Computed values

[DD-RSH-CAM with spin-orbit coupling] La3SbS6 in #36: calculated energy gap = 2.17 eV
[DD-r2SCANH with spin-orbit coupling] Cs2CaH4 in I4/mmm: calculated energy gap = 5.55 eV
[HSE] Mg2SeS in I-42d: calculated energy gap = 3.96 eV
[HSE] Sb2PSe2 in #12: calculated energy gap = 0.39 eV
[HSE] CdZn4O5 in #119: calculated energy gap = 1.89 eV
[HSE] Mg2GaAsN4 in #31: calculated energy gap = 3.59 eV
[r²SCAN] Li7NbO6 in R3: calculated energy gap = 4.27 eV
[HSE] LiMgPO4 in #62: calculated energy gap = 7.60 eV
[HSE] MnTi7S24 in #1: calculated energy gap = 0.94 eV
[HSE] CuPt-ordered GaAlAs2 in R3m: calculated energy gap = 1.72 eV
[HSE] PrTaO4 in #14 (remark: 4f levels left out): calculated energy gap = 5.17 eV
[HSE] AgZn3InS5 in #20: calculated energy gap = 2.27 eV
[r2SCAN+D4] Sb2Te2S in #166: calculated energy gap = 0.34 eV
[GW (G₀W₀@r2SCAN)] SiAs4Te8 in #216, start: r²SCAN: calculated energy gap = 0.64 eV
[G0W0 with spin-orbit coupling] Sb(BF4)F4 in P21/c: calculated energy gap = 9.93 eV
[HSE] Sc8OsAu2 in C2/m: calculated energy gap = 0.00 eV
[HSE] Mg2CdS3 in #12: calculated energy gap = 2.67 eV
[r²SCAN] CaCu5-type ThNi5: calculated energy gap = 0.00 eV [lab value: band gap = 0 eV (Haucke compound, a metal, no gap)]
[DD-r2SCANH] ScAlCO in #166: calculated energy gap = 1.32 eV
[r2SCAN+rVV10] Hf4MoN4 in #87: calculated energy gap = 0.00 eV
[r2SCAN0] KBa7Sr8O16 in #12: calculated energy gap = 0.00 eV
[HSE] Ga4GeSb2Te in #121: calculated energy gap = 0.91 eV
[HSE] Pr2H4Te in R-3m (remark: 4f levels left out): calculated energy gap = 1.99 eV
[HSE] Mo32SeS63 in #156: calculated energy gap = 1.46 eV
[r2SCANh] Cu2Mg28InAlO32 in #65: calculated energy gap = 1.82 eV
[HSE] NaAlTe2 in #122: calculated energy gap = 3.09 eV
[DD-RSH-CAM with spin-orbit coupling] Hf3ZrO8 in #2: calculated energy gap = 6.58 eV
[r²SCAN] Co2TiSn in P4/mmm: calculated energy gap = 0.00 eV
[HSE06+D3] HgGa2SnAs4 in #121: calculated energy gap = 0.41 eV
[r2SCAN+rVV10] AgGaTe2 in I-42d: calculated energy gap = 0.78 eV [lab value: band gap = 1.36 eV]
[HSE] Ag2CdSnSeS3 in Pc: calculated energy gap = 1.41 eV
[HSE] CdNi2TeO6 in #146: calculated energy gap = 2.83 eV